Relaxed structures from a DFT study of interstitial Na in Nb2O5 (C2/c)

They can include metastable forms and reference structures, such as a clean host or a free molecule. Learned potentials proposed many of the starting structures, and made any amorphous part.

A periodic cell (NaNb20O50, net moment 1 μB), relaxed in HSE06 with forces of up to 0.11 eV/Å left:
71
Lattice="6.3972 -7.3394 0.0298 -7.8231 -2.4465 5.3619 -4.9713 -7.3394 -5.4214" pbc="T T T"
Nb -0.721 -13.471 -4.107
Nb -3.604 -11.078 -4.09
O -5.324 -6.796 -4.105
Nb -3.554 -6.141 -4.07
O -1.69 -14.978 -3.394
O -1.741 -10.115 -3.415
O -4.25 -9.532 -2.875
O 2.158 -11.981 -2.824
O -0.739 -12.475 -2.632
O -7.166 -10.042 -2.63
O -0.758 -7.599 -2.59
O -3.268 -11.875 -2.077
O -3.251 -7.007 -2.056
O 3.147 -9.451 -2.023
Nb -1.513 -10.962 -1.485
O -6.053 -12.76 -1.377
Nb 2.183 -10.958 -1.351
Nb -7.839 -8.533 -1.406
Nb -4.248 -8.534 -1.406
O -6.046 -7.9 -1.384
Nb -1.448 -6.084 -1.389
Nb 2.134 -6.094 -1.351
O 0.343 -5.437 -1.375
Nb -4.261 -13.403 -1.341
O 0.324 -10.408 -1.292
O -2.463 -14.354 -0.715
O -8.836 -11.881 -0.712
O -2.449 -9.432 -0.737
O 3.961 -6.994 -0.701
O -2.472 -4.554 -0.749
O -4.956 -14.944 -0.171
O -4.939 -10.073 -0.192
O 1.46 -7.617 -0.207
O -4.927 -5.193 -0.097
O 1.44 -2.701 -0.112
O -1.563 -11.974 0.02
O -7.86 -14.396 0.072
O -7.853 -9.513 0.085
O -1.498 -7.042 0.104
O -1.482 -2.171 0.079
O -10.351 -10.116 0.632
O -3.984 -7.715 0.635
O -3.972 -2.829 0.628
O -3.98 -12.574 0.665
O 2.417 -5.237 0.675
Na 0.148 -11.044 0.915
O -6.756 -11.672 1.334
Nb -8.542 -11.044 1.289
Nb -4.953 -11.018 1.313
Nb -2.17 -8.576 1.319
O -6.766 -6.735 1.295
Nb -8.583 -6.165 1.268
O -0.413 -4.331 1.277
Nb -2.241 -3.675 1.298
O -0.408 -9.101 1.39
Nb 1.487 -8.434 1.387
Nb -4.919 -6.238 1.362
O -9.567 -7.671 1.947
O -3.169 -10.131 1.977
O -3.179 -5.238 1.994
O -5.656 -9.495 2.501
O 0.73 -6.998 2.566
O -5.628 -4.681 2.638
O -8.567 -5.13 2.724
O -2.217 -7.577 2.811
O -4.68 -7.013 3.361
O -4.676 -2.103 3.36
Nb -2.86 -10.96 3.999
O -1.058 -10.342 4.02
Nb -2.862 -6.072 4.007
Nb -5.648 -3.616 4.084

A periodic cell (NaNb20O50, charge -1), relaxed in HSE06 with forces of up to 0.13 eV/Å left:
71
Lattice="6.3972 -7.3394 0.0298 -7.8231 -2.4465 5.3619 -4.9713 -7.3394 -5.4214" pbc="T T T"
Nb -3.584 -11.028 -4.05
O -5.322 -6.762 -4.054
Nb -3.508 -6.125 -4.052
Nb -0.705 -13.48 -4.042
O -1.755 -15.011 -3.399
O -1.794 -10.158 -3.393
O 2.195 -11.942 -2.839
O -4.263 -9.537 -2.835
O -7.153 -10.033 -2.666
O -0.804 -7.604 -2.671
O -0.745 -12.484 -2.561
O -3.265 -11.897 -2.036
O 3.2 -9.43 -1.998
O -3.242 -6.99 -2.036
Nb -7.864 -8.499 -1.482
Nb -4.252 -13.419 -1.376
O -6.061 -12.784 -1.384
Nb -1.45 -10.933 -1.406
O 0.355 -10.325 -1.367
O -6.08 -7.892 -1.366
Nb -1.487 -6.103 -1.383
O 0.378 -5.508 -1.437
Nb 2.151 -10.954 -1.345
Nb -4.263 -8.531 -1.344
Nb 2.196 -6.034 -1.22
O -2.454 -14.328 -0.728
O -8.897 -11.922 -0.75
O -2.465 -9.41 -0.705
O -2.445 -4.539 -0.707
O 3.964 -6.984 -0.621
O -4.94 -14.934 -0.155
O -4.916 -5.131 -0.182
O -4.961 -9.992 -0.095
O 1.441 -7.595 -0.113
O 1.42 -2.719 -0.123
O -7.924 -9.579 -0.028
O -7.864 -14.398 0.105
O -1.498 -11.886 0.109
O -1.457 -7.063 0.111
O -1.45 -2.166 0.114
O -3.963 -12.547 0.648
O -10.389 -10.132 0.601
O -3.959 -2.771 0.644
O -3.97 -7.65 0.662
O 2.45 -5.224 0.704
Nb -8.622 -11.122 1.218
O -6.768 -6.636 1.24
O -6.791 -11.607 1.313
O -0.379 -9.233 1.329
Nb -2.179 -8.591 1.31
Nb -4.944 -6.092 1.32
Nb -8.616 -6.013 1.26
O -0.384 -4.37 1.331
Nb -2.172 -3.704 1.288
Nb -4.972 -11.018 1.388
Nb 1.405 -8.603 1.354
Na -7.24 -8.617 1.711
O -9.514 -7.658 1.922
O -3.129 -10.106 1.995
O -3.174 -5.209 1.997
O -5.669 -4.602 2.538
O -5.565 -9.532 2.634
O 0.723 -7.072 2.564
O -2.192 -7.588 2.805
O -8.562 -5.129 2.8
O -4.703 -2.104 3.319
O -4.679 -6.979 3.351
Nb -2.877 -10.956 4.031
O -1.081 -10.318 4.038
Nb -2.865 -6.104 4.013
Nb -5.692 -3.617 4.022

A periodic cell (NaNb20O50, charge +1), relaxed in DD-RSH-CAM with forces of up to 0.30 eV/Å left:
71
Lattice="6.3972 -7.3394 0.0298 -7.8231 -2.4465 5.3619 -4.9713 -7.3394 -5.4214" pbc="T T T"
Nb -0.721 -13.458 -4.128
Nb -3.571 -11.056 -4.083
O -5.335 -6.759 -4.108
Nb -3.541 -6.148 -4.071
O -1.746 -14.985 -3.414
O -1.737 -10.111 -3.41
O 2.154 -11.983 -2.819
O -4.226 -9.541 -2.85
O -0.768 -12.482 -2.663
O -7.18 -10.029 -2.661
O -0.775 -7.589 -2.608
O -3.268 -11.901 -2.079
O -3.257 -7.011 -2.058
O 3.139 -9.466 -2.031
Nb -1.52 -10.968 -1.488
O -6.048 -12.807 -1.377
Nb 2.182 -10.984 -1.368
Nb -7.85 -8.545 -1.401
Nb -4.245 -8.539 -1.396
O -6.048 -7.944 -1.393
Nb -1.458 -6.086 -1.401
Nb 2.146 -6.078 -1.355
O 0.342 -5.478 -1.379
Nb -4.253 -13.415 -1.34
O 0.319 -10.456 -1.293
O -2.459 -14.362 -0.71
O -8.833 -11.896 -0.709
O -2.438 -9.448 -0.728
O 3.949 -7.011 -0.702
O -2.483 -4.551 -0.729
O -4.921 -10.057 -0.162
O -4.938 -14.942 -0.146
O 1.469 -7.577 -0.146
O -4.905 -5.161 -0.068
O 1.454 -2.694 -0.097
O -7.871 -14.416 0.042
O -1.57 -11.983 0.007
O -7.87 -9.521 0.071
O -1.507 -7.052 0.078
O -1.522 -2.186 0.062
O -3.981 -12.565 0.646
O -10.356 -10.112 0.623
O -3.964 -7.699 0.64
O 2.424 -5.213 0.653
O -4.04 -2.758 0.673
Na 0.108 -11.068 0.922
O -6.757 -11.632 1.323
Nb -8.549 -11.034 1.289
Nb -4.953 -11.018 1.317
Nb -2.167 -8.558 1.313
O -6.757 -6.69 1.296
Nb -8.588 -6.16 1.26
O -0.401 -4.299 1.303
Nb -2.198 -3.686 1.3
O -0.347 -9.093 1.365
Nb 1.506 -8.467 1.373
Nb -4.914 -6.225 1.366
O -3.145 -10.101 1.972
O -9.575 -7.658 1.955
O -3.163 -5.217 2.003
O -5.633 -9.509 2.533
O 0.753 -7.04 2.593
O -5.612 -4.671 2.638
O -8.591 -5.12 2.699
O -2.208 -7.565 2.769
O -4.664 -7.013 3.344
O -4.674 -2.118 3.365
Nb -2.873 -10.973 3.992
O -1.068 -10.384 4.017
Nb -2.869 -6.06 4.008
Nb -5.654 -3.62 4.083

A periodic cell (NaNb20O50, net moment 1 μB), relaxed in DD-RSH-CAM with forces of up to 0.26 eV/Å left:
71
Lattice="6.3972 -7.3394 0.0298 -7.8231 -2.4465 5.3619 -4.9713 -7.3394 -5.4214" pbc="T T T"
Nb -0.714 -13.474 -4.056
O -5.324 -6.724 -4.058
Nb -3.507 -6.121 -4.056
Nb -3.576 -11.025 -4.046
O -1.739 -14.994 -3.396
O -1.778 -10.142 -3.386
O 2.214 -11.954 -2.813
O -4.242 -9.539 -2.812
O -7.169 -10.023 -2.683
O -0.812 -7.589 -2.691
O -0.762 -12.474 -2.593
O -3.262 -11.906 -2.039
O 3.178 -9.442 -2.001
O -3.253 -7.001 -2.034
Nb -7.87 -8.508 -1.482
Nb -4.244 -13.423 -1.375
O -6.058 -12.823 -1.384
Nb -1.451 -10.943 -1.406
O 0.353 -10.365 -1.37
O -6.077 -7.928 -1.371
Nb -1.487 -6.109 -1.384
O 0.381 -5.544 -1.434
Nb 2.159 -10.965 -1.339
Nb -4.257 -8.532 -1.343
Nb 2.2 -6.046 -1.222
O -2.45 -14.339 -0.731
O -8.879 -11.921 -0.745
O -2.459 -9.426 -0.708
O -2.443 -4.554 -0.707
O 3.966 -6.997 -0.624
O -4.91 -5.124 -0.155
O -4.926 -14.928 -0.136
O -4.945 -9.983 -0.081
O 1.461 -7.59 -0.087
O 1.444 -2.704 -0.093
O -7.929 -9.562 -0.03
O -7.884 -14.408 0.072
O -1.504 -11.904 0.086
O -1.476 -7.072 0.09
O -1.471 -2.176 0.091
O -10.385 -10.115 0.603
O -3.968 -2.763 0.642
O -3.959 -12.54 0.65
O -3.979 -7.637 0.66
O 2.434 -5.214 0.698
Nb -8.625 -11.114 1.221
O -6.793 -11.568 1.312
O -0.38 -9.193 1.326
Nb -2.185 -8.586 1.311
O -6.773 -6.635 1.257
Nb -4.946 -6.087 1.329
Nb -8.623 -6.015 1.257
O -0.383 -4.32 1.33
Nb -2.181 -3.694 1.287
Nb -4.969 -11.006 1.384
Nb 1.411 -8.597 1.364
Na -7.231 -8.618 1.709
O -9.508 -7.648 1.922
O -3.129 -10.093 1.998
O -3.178 -5.199 1.996
O -5.568 -9.533 2.639
O 0.739 -7.08 2.586
O -5.658 -4.616 2.562
O -2.207 -7.579 2.782
O -8.586 -5.12 2.774
O -4.701 -2.115 3.32
O -4.684 -6.995 3.353
Nb -2.883 -10.964 4.026
O -1.081 -10.36 4.041
Nb -2.873 -6.104 4.004
Nb -5.688 -3.624 4.028

A periodic cell (NaNb20O50, net moment 1 μB), relaxed in DD-RSH-CAM with forces of up to 0.21 eV/Å left:
71
Lattice="6.3972 -7.3394 0.0298 -7.8231 -2.4465 5.3619 -4.9713 -7.3394 -5.4214" pbc="T T T"
Nb -0.729 -13.467 -4.111
Nb -3.596 -11.067 -4.079
O -5.323 -6.751 -4.104
Nb -3.547 -6.133 -4.062
O -1.681 -14.964 -3.388
O -1.733 -10.102 -3.404
O -4.234 -9.54 -2.852
O 2.176 -11.989 -2.801
O -0.755 -12.462 -2.654
O -7.184 -10.035 -2.654
O -0.773 -7.588 -2.617
O -3.264 -11.884 -2.076
O -3.253 -7.019 -2.062
O 3.145 -9.466 -2.031
Nb -1.511 -10.969 -1.487
O -6.056 -12.8 -1.373
Nb -7.846 -8.538 -1.417
Nb -4.242 -8.542 -1.396
O -6.046 -7.943 -1.385
Nb -1.452 -6.094 -1.398
O 0.341 -5.476 -1.375
Nb -4.256 -13.406 -1.333
Nb 2.19 -10.965 -1.339
O 0.328 -10.442 -1.29
Nb 2.137 -6.105 -1.34
O -2.457 -14.358 -0.709
O -8.838 -11.892 -0.711
O -2.449 -9.446 -0.732
O 3.968 -7.003 -0.695
O -2.469 -4.57 -0.745
O -4.924 -10.064 -0.168
O 1.481 -7.608 -0.192
O -4.938 -14.929 -0.145
O -4.921 -5.184 -0.075
O 1.459 -2.692 -0.09
O -7.878 -14.406 0.049
O -1.555 -11.972 0.013
O -7.871 -9.52 0.059
O -1.511 -7.057 0.081
O -1.494 -2.181 0.057
O -10.355 -10.104 0.624
O -3.987 -7.7 0.631
O -3.964 -2.838 0.616
O -3.976 -12.559 0.657
O 2.414 -5.223 0.671
Na 0.146 -11.037 0.919
O -6.758 -11.631 1.327
Nb -8.549 -11.037 1.277
Nb -4.948 -11.012 1.322
Nb -2.174 -8.573 1.312
O -6.765 -6.7 1.298
Nb -8.584 -6.155 1.261
O -0.408 -4.292 1.281
Nb -2.248 -3.67 1.289
O -0.427 -9.107 1.378
Nb 1.486 -8.43 1.395
Nb -4.917 -6.229 1.368
O -3.17 -10.121 1.984
O -9.563 -7.656 1.952
O -3.178 -5.228 2
O -5.64 -9.504 2.523
O 0.733 -7.009 2.596
O -5.624 -4.669 2.637
O -8.582 -5.122 2.706
O -2.235 -7.568 2.786
O -4.688 -7.019 3.354
O -4.681 -2.113 3.36
Nb -2.866 -10.967 3.993
O -1.061 -10.378 4.022
Nb -2.87 -6.08 3.999
Nb -5.647 -3.623 4.085

A periodic cell (NaNb20O50, charge -1), relaxed in DD-RSH-CAM with forces of up to 0.22 eV/Å left:
71
Lattice="6.3972 -7.3394 0.0298 -7.8231 -2.4465 5.3619 -4.9713 -7.3394 -5.4214" pbc="T T T"
Nb -0.714 -13.474 -4.058
O -5.326 -6.721 -4.058
Nb -3.575 -11.02 -4.041
Nb -3.504 -6.12 -4.043
O -1.751 -15.002 -3.391
O -1.792 -10.142 -3.387
O 2.211 -11.954 -2.815
O -4.246 -9.544 -2.813
O -7.17 -10.026 -2.685
O -0.81 -7.586 -2.692
O -0.763 -12.475 -2.591
O -3.268 -11.91 -2.043
O 3.194 -9.438 -2.004
O -3.24 -7.002 -2.04
Nb -7.865 -8.507 -1.486
Nb -4.246 -13.427 -1.365
O -6.061 -12.826 -1.385
Nb -1.454 -10.942 -1.416
O 0.354 -10.366 -1.368
O -6.079 -7.928 -1.368
Nb -1.492 -6.107 -1.392
O 0.379 -5.541 -1.438
Nb 2.156 -10.962 -1.335
Nb -4.256 -8.54 -1.334
Nb 2.196 -6.044 -1.219
O -2.449 -14.338 -0.726
O -8.89 -11.925 -0.743
O -2.461 -9.422 -0.699
O -2.445 -4.551 -0.699
O 3.96 -6.997 -0.623
O -4.907 -5.124 -0.157
O -4.923 -14.926 -0.132
O -4.945 -9.984 -0.076
O 1.456 -7.585 -0.09
O 1.438 -2.709 -0.097
O -7.93 -9.567 -0.027
O -7.88 -14.408 0.078
O -1.507 -11.903 0.084
O -1.472 -7.07 0.088
O -1.47 -2.174 0.09
O -3.958 -12.538 0.645
O -10.388 -10.12 0.595
O -3.965 -2.76 0.642
O -3.973 -7.638 0.657
O 2.445 -5.214 0.692
Nb -8.623 -11.109 1.214
O -6.792 -11.568 1.311
O -0.377 -9.195 1.331
Nb -2.183 -8.584 1.302
O -6.766 -6.632 1.255
Nb -4.944 -6.088 1.33
Nb -8.616 -6.011 1.25
O -0.385 -4.323 1.334
Nb -2.179 -3.696 1.28
Nb -4.968 -11.013 1.394
Nb 1.41 -8.594 1.366
Na -7.234 -8.613 1.708
O -9.511 -7.648 1.926
O -3.129 -10.09 2
O -3.174 -5.199 2
O -5.569 -9.532 2.638
O 0.738 -7.08 2.587
O -5.656 -4.615 2.563
O -2.208 -7.578 2.782
O -8.58 -5.119 2.774
O -4.681 -6.992 3.349
O -4.704 -2.115 3.317
Nb -2.884 -10.965 4.019
O -1.081 -10.361 4.038
Nb -2.872 -6.11 4.003
Nb -5.687 -3.623 4.033
